Simulation summary

Compound  Space group  Case  Method  Theoretical band gap E_g [eV]  expt.
trigonal InNa₃Cl₆  #163  -  GW (G0W0@PBE)  6.59  -
Zn₄Sc₃Si₂  #189  (101̄0) face, 5.6 Å slab  HISS  0.00  -
CoGe  #62  (100) face, 10.7 Å slab  BEEF-vdW  0.00  bulk CoGe (P213): band gap = 0 eV (metallic, no gap)
Mg2Cd3STe4  Cm  (010) surface, 9.0 Å film  HISS+SOC  2.83  -
Ca2Mg3ZnIn  P-1  -  DFT-HSE06  0.00  -
V₂Mg₂O₇  #12  -  DFT-HSE06  4.15  -
polar orthorhombic ZrO₂  -  (110) face, 3.6 Å slab  DFT-HSE06  4.96  bulk ZrO2 (phase not stated): band gap = 5.8 eV
Rh₆Hf₂C  #225  -  HSE12  0.00  -
In₄SbSe₃  #139  (100) face, 8.8 Å slab  DFT-HSE06  0.00  -
MoTa₃As₃P  #8  (010) face, 5.0 Å slab  DFT-PBEsol  0.00  -
Au₂CaSiSe₄  #23  -  DFT-HSE06  1.59  -
In₂SeS  #10  (100) face, 9.3 Å slab  HSE03+SOC  0.00  -